First-principles data

Calculations on Zn3GeO4 (Cm) with PBE+D3 yield a computed energy band gap of 0.00 eV.

With DFT-LDA, we obtain for an atomically thin sheet of CoNiSeTe (remark: doubtful: it relaxed to a cell whose proportions differ from the given one's by over 8%) a computed energy band gap of 0.00 eV.

With r2SCAN meta-GGA, we obtain for SnTi2Sr3O9 (P4/mmm) (ε_biax = +4.5% in the (001) plane) a computed energy band gap of 2.05 eV.

Calculations on HfSSe (P3m1) with HSE06 hybrid DFT yield a computed energy band gap of 1.25 eV.

With HSE06@PBE, we obtain for K4NaCl5 (C2/m) (-1% biaxial strain in the (001) plane) a computed energy band gap of 6.32 eV.

Calculations on ordered W0.5Mo0.5S2 (P-6m2) (ε_biax = +3% in the (0001) plane, all other strains zero) with r2SCAN meta-GGA yield a computed energy band gap of 0.51 eV. Measurements on unstrained W0.5Mo0.5S2 (alloy, P63/mmc) find a band gap of 1.4 eV (photoluminescence at ambient conditions).

With PBE0@PBE, we obtain for CdSr3F8 (Pm-3m) a computed energy band gap of 7.65 eV.

With r2SCAN meta-GGA, we obtain for TiV2HfO8 (Pm) (at 8 GPa) a computed energy band gap of 0.54 eV.

Calculations on MnTiSr2O6 (P4/mmm) (ε_biax = +0.8% in the (001) plane) with DFT (PBE) (remark: not the ground state) yield a computed energy band gap of 0.00 eV.

Calculations on InAl2N3 (Cc) (-1.5% biaxial strain in the (001) plane) with TASK yield a computed energy band gap of 3.31 eV.

Calculations on TiO2 (P3121) (+1% uniaxial strain along [11-20], other dimensions held) with PBE0 yield a computed energy band gap of 5.79 eV. Experimentally, unstrained TiO2 (phase not stated) has a band gap of 3.05 eV (above 800 K).

With PBE0, we obtain for TiZrMg2O6 (P4/mmm) a computed energy band gap of 3.21 eV.

With PBE0@PBE, we obtain for tetragonal bismuth oxyiodide (P4/nmm) a computed energy band gap of 3.06 eV. When BiOI (P4/nmm) is measured, the band gap is 1.8 eV (PbFCl type, approximate).

Calculations on In3BaNaP4 (P-43m) with HSEsol (remark: doubtful: the step to a band edge, which was taken from another method's bands, may not hold here) yield a computed energy band gap of 0.42 eV.

Calculations on TiSnPb2O6 (P4mm) (ε_biax = -3% in the (001) plane) with rSCAN yield a computed energy band gap of 2.22 eV.

With DFT (PBE), we obtain for ordered Ba0.75Sr0.25Si2 (Cmmm) (ε_biax = +1.6% in the (001) plane) a computed energy band gap of 0.00 eV.

Calculations on Al4Ga2N3Sb3 (P3m1) with r²SCAN+rVV10 yield a computed energy band gap of 0.00 eV.

With DFT (PBEsol), we obtain for MoZrTi2C4 (C2/m) (ε_biax = -0.5% in the (001) plane) a computed energy band gap of 0.00 eV.

With HSE06@PBE, we obtain for NbBiLi2O6 (R3) a computed energy band gap of 2.94 eV.

Calculations on Cr2PCl (P4mm) with DFT-LDA (remark: doubtful: the cell isn't fully relaxed) yield a computed energy band gap of 0.00 eV.

Calculations on NbLaSr2O6 (Pmm2) (ε_biax = -1.5% in the (001) plane) with PBE0@PBE yield a computed energy band gap of 4.73 eV.

With DFT (PBEsol), we obtain for AlIn3B2N6 (Cm) (at 5 GPa) a computed energy band gap of 0.67 eV.

With DFT (PBEsol), we obtain for Al3CuAg (P2/m) (-0.5% [100] uniaxial strain) a computed energy band gap of 0.00 eV.

Calculations on K5ClBr4 (I4/mmm) with r2SCAN meta-GGA yield a computed energy band gap of 5.00 eV.